F₂NbTe in P4/mmm
functional: DFT (PBEsol)
cell volume per atom: 22.0 Å^3/atom

arsenic(III) oxide in P3̄m1
functional: PBE+D3(BJ)
cell volume per atom: 11.7 Å^3/atom
observed: As2O3 (P21/c): volume = 16.56 Å³/atom (diffraction)

AuCo₂Li₃O₆ in C2/m
functional: DFT (PBEsol)
cell volume per atom: 9.3 Å^3/atom

antimony arsenide in C2
functional: DFT (PBEsol)
cell volume per atom: 26.0 Å^3/atom
observed: SbAs (R-3m): volume = 25.35 Å³/atom (diffraction)

O₆Sc₂SiZn in I4/m
functional: rigid-ion Morse (force field)
remark: doubtful: it relaxed to a cell whose proportions differ from the given one's by over 8%
cell volume per atom: 10.4 Å^3/atom

niobium in Im3̄m, external pressure of 4 GPa
functional: EAM (force field)
cell volume per atom: 17.7 Å^3/atom
observed: Nb (Im-3m) at ambient pressure: volume = 18.07 Å³/atom (diffraction)

IrNi₃Si₈ in P4/mmm
functional: MACE-MPA-0 (machine-learned potential)
cell volume per atom: 14.0 Å^3/atom

β-AgLi in Pm3̄m
functional: PBEsol+D3(BJ)
cell volume per atom: 13.9 Å^3/atom
observed: volume = 15.90 Å³/atom (diffraction)

AlCl3 in C2/m
functional: PET-MAD-S 1.6+D3(BJ) (machine-learned potential)
cell volume per atom: 22.1 Å^3/atom
observed: volume = 22.09 Å³/atom (diffraction)

Ge₂Ni₃PdSi₂ in Pm, -1% (001) biaxial strain
functional: DFT (PBE)
cell volume per atom: 13.6 Å^3/atom

MoN₂Ti in P3̄m1
functional: DFT (PBEsol)
cell volume per atom: 9.7 Å^3/atom

O₄SiSn in Cmmm, +0.5% (010) biaxial strain
functional: DFT (PBEsol)
cell volume per atom: 10.0 Å^3/atom

Ge₂SSe in P2₁/m, +3.6% (001) biaxial strain
functional: rev-vdW-DF2
cell volume per atom: 23.5 Å^3/atom

Al₂As₂Sc₂TaV in Pm
functional: DFT (PBEsol)
cell volume per atom: 16.7 Å^3/atom

CsCl-type InLa
functional: r²SCAN+SOC
cell volume per atom: 31.0 Å^3/atom

CoAg3 in Cmmm
functional: EAM (force field)
cell volume per atom: 16.0 Å^3/atom